Calculated properties

| formula | symmetry | system | theory | result | experiment |
|---|---|---|---|---|---|
| (1 0 0) SmRhBi surface | Pnma | - | r²SCAN | surface energy σ 1.05 J m⁻² | - |
| (0 0 1) Li3InNb8O22 surface | P1 | - | r²SCAN | surface energy σ 0.91 J m⁻² | - |
| In3AlP4 | I-42m | - | HSE | computed smallest direct gap 1.99 eV; bandgap calculated with spin–orbit coupling (SOC) 1.95 eV | In3AlP4 (alloy, P63mc): band gap 2.05 eV (nanostructure, 300 K, cathodoluminescence) |
| (2 1 1) Y4Ge3 surface | I-43d | - | r²SCAN | surface energy σ 1.31 J m⁻² | - |
| vanadium antimonate | Pbcn | - | r²SCAN | atomic volume 13.5 Å³ per atom | - |
| LiRhCu2 | Cmmm | - | r²SCAN | atomic volume 12.3 Å³ per atom | - |
| C4O2S4 | P21/c | - | r2SCAN+rVV10 | shear elastic modulus 7 GPa; Young modulus 18 GPa | - |
| Ta2VS6 | Cm | - | r2SCAN+rVV10 | theoretical density 5.82 g cm⁻³; energy relative to competing phases 17 meV/atom; E_coh 5.62 eV atom⁻¹ | - |
| BiMg2O2(PO4) | Cmcm | - | r²SCAN | r2SCAN high-frequency relative permittivity 3.31 | - |
| (10-10) Zr3O surface | R32 | - | DFT-LDA | surface energy σ 2.13 J m⁻² | - |
| SrMg2Bi2 | P-3m1 | - | the study of doping limits (r2SCAN, against HSE06's band edges) | n-type doping limit below the conduction band minimum -0.37 eV; E_pin(p-type) − E_VBM -0.33 eV | - |
| Tl23AgMg4Cl32 | Cmmm | - | HSEsol | bandgap calculated with spin–orbit coupling (SOC) 2.94 eV; theoretical density 5.15 g cm⁻³; energy relative to competing phases 21 meV/atom | - |
| Ti5Si3C | P63/mcm | (21-30) surface | r²SCAN | surface energy σ 2.30 J m⁻² | - |
| Ca4Ti4O11 | P1 | - | r2SCAN+U | computed smallest direct gap 0.41 eV | - |
| spinel ZFO | - | - | HSE | net magnetic moment μ 1.43 Bohr magnetons per atom | - |
| rhombohedral lanthanum gallate | R-3c | - | r2SCAN+rVV10 | E_f -3.04 eV atom⁻¹ | - |
| Mg14HgZnO16 | P4/mmm | - | HSE | atomic volume 9.7 Å³ per atom | - |
| Pb2HgO2I2 | C2/m | - | r2SCAN+rVV10 | theoretical density 8.34 g cm⁻³; energy relative to competing phases -35 meV/atom; E_coh 3.13 eV atom⁻¹ | - |
| SrMg3SiN4 | I4_1/a | neutral V_N center, N-rich chemical potentials | r²SCAN | E_f 4.43 eV | - |
| NaTlBi4 | Cmcm | - | r2SCAN+rVV10 | atomic volume 31.0 Å³ per atom | - |
| (1 0 6) AgCdAlTe3 surface | I-42d | - | r2SCAN+rVV10 | surface energy σ 0.46 J m⁻² | - |
| Gd2Mo3O12 | C2/c | - | HSE | computed energy band gap 4.70 eV | - |
| fresnoite (Ba2TiSi2O8) | - | - | r²SCAN | electron polaron level below the CBM 2.46 eV; electron self-trapping energy 1.18 eV; self-trapping energy EST of an electron polaron on a metal or metalloid atom 1.18 eV | - |
| Ta8Nb3W2 | P-1 | - | r²SCAN | net magnetic moment μ 0.00 Bohr magnetons per atom | - |